Within HSE06, In4NAs2P (P3m1) is found to have a ΔEf of -0.1 eV/atom. Within MS2, CsZnAs (P63/mmc) is found to have a ΔEf of -0.4 eV/atom. TaHfMo4 (P-3m1) was studied in AM05 (remark: doubtful: it includes the strain energy of another functional's geometry), where its ΔEf equals 0.0 eV/atom. Experimentally, unstrained MoS2 (R3m) has a volume of 17.68 Å³/atom (diffraction). rhombohedral MoS2 (uniaxial strain ε = +2% along [1-100]) was studied in r²SCAN+D3(BJ), where its volume equals 18 A^3/atom. Within PET-OMat-S (machine-learned potential), Cu2SnSiO6 (Pmm2) (under +2.25% shear between [100] and [010]) (remark: not the ground state) is found to have an E(ε) − E(0) of 0.458 meV/atom and a shear stress of 0.471 GPa. Within LDA, NaIn2I3 (Immm) is found to have a ΔEf of -0.9 eV/atom. Within PBEsol, TiAl3-type Pd3In (I4/mmm) (at p = 7.5 GPa) is found to have a volume of 15 A^3/atom. Experiment gives SiS2 (Ibam) a formation enthalpy of -250 kJ/mol (298 K, thermochemical tables). Within RPA@r²SCAN, orthorhombic SiS2 is found to have a ΔEf of -0.9 eV/atom. TiWIrAl3 (Amm2) was studied in GAM, where its DOS within ~0.2 eV of EF equals 0.602 states/eV per atom. K2O (P42/mnm) was studied in PBEsol (remark: without LO-TO splitting), where its highest-frequency Γ mode without LO–TO splitting equals 271 cm^-1. NiRhAl2 (R3m) (in the NiAgAl2 lattice) was studied in r2SCAN (remark: without LO-TO splitting), where its highest-frequency Γ mode without LO–TO splitting equals 323 cm^-1. Measurements on P3N5 (amorphous) find an optical gap of 5.1 eV (film, approximate value). gamma-P3N5 (uniaxial strain ε = -1% along [100]) was studied in DD-r²SCANH, where its calculated VBM–CBM gap equals 4.8 eV.